DFT results

- Au2PrSi2 (space group I4/mmm, #139): DFT (PBE) (remark: 4f levels left out) calculated band gap 0.0 eV; vs experiment: band gap 0 eV (metallic, no gap)
- TlC8F (space group P3): HSE06 hybrid DFT calculated band gap 0.2 eV
- K2S11Si5 (space group P1, #1): r2SCAN+rVV10 calculated band gap 2.9 eV
- ordered Li2Sr0.5Ca0.5Si (space group R-3m, #166): r2SCAN+rVV10 calculated band gap 0.0 eV
- Mg2PCl (space group R-3m): r2SCAN+rVV10 calculated band gap 1.7 eV
- LiCu5Si2 (space group P4/mmm): r2SCAN meta-GGA calculated band gap 0.0 eV
- BaHf6S8 (space group P-6, #174): r2SCAN meta-GGA calculated band gap 0.0 eV
- BaLi2S4Sn (space group I-42m, #121): r2SCANh calculated band gap 3.6 eV; vs experiment: band gap 3.07 eV (tetragonal)